Benchmark for KBF4 (Pnma)

Volume. Calculations give 16.57 Å³/atom with DFT (r2SCAN). Experiment gives 13.97 Å³/atom (diffraction) and 13.90 Å³/atom (diffraction).

Density. Calculations give 2.1 g/cm³ with DFT (r2SCAN). Experiment gives 2.5 g/cm³ (avogadrite).

Formation energy. Calculations give -3.229 eV/atom with DFT (r2SCAN). In the lab it is -1887 kJ/mol, or -3.26 eV/atom (formation enthalpy, single crystal, 298 K, reaction calorimetry).